- CuMgP (space group Pnma, orthorhombic): SevenNet-l3i5 (machine-learned potential) (remark: without LO-TO splitting) highest zone-center phonon 296 cm-1
- TaTiSiGe (space group Pmmm, orthorhombic), -2% isotropic strain within the (010) plane: MACE-MPA-0 (machine-learned potential) volume 15.6 Å³/atom
- Mg2CrMoO8 (space group Amm2), -2.25% uniaxial strain along [100]: GGA-PBEsol energy relative to the unstrained cell 1.805 meV/atom, uniaxial stress, positive in tension -1.843 GPa
- 8H-ZnS (space group P63mc), +2% uniaxial strain along [0001], other dimensions held: r²SCAN mean distance to the nearest neighbour 2.345 Å, shortest distance from Zn to its first shell of neighbours 2.345 Å, longest distance from Zn to its first shell of neighbours 2.363 Å
- PbZnS2 (space group P3m1): GGA-PBEsol volume 25.4 Å³/atom
- NbTaAsP (space group Imm2, orthorhombic), +6.75% shear, axes [001] and [010]: PET-OMat-S (machine-learned potential) energy relative to the unstrained cell 26.42 meV/atom, shear stress 7.440 GPa
- Al2PAs (space group R3m, rhombohedral): r2SCAN+D3(BJ) lowest optical phonon at the zone centre (negative if imaginary) 94.82 cm⁻¹
- thortveitite-type Lu2Si2O7: PBE0@PBE calculated smallest direct gap 7.420 eV [expt.: optical gap 7.15 eV (10 K, exciton peak in synchrotron VUV luminescence excitation)]
- SnTiSr2O6 (space group Pmm2, orthorhombic): SevenNet-l3i5 (machine-learned potential) volume 13.2 Å³/atom
- Hf2SnSrO6 (space group P4/mmm, tetragonal): GGA-PBEsol (remark: doubtful) hole mass (harmonic mean over directions) 1.465 m_e
- baddeleyite-type HfO2: GW (G0W0@PBE) calculated band gap 5.65 eV [expt.: band gap 5.31 eV (monoclinic, powder, 300 K, diffuse reflectance)]
- rhombohedral NbKO3: GGA-PBEsol volume 12.8 Å³/atom [expt.: NbKO3 (P4mm): volume 12.98 Å³/atom (diffraction)]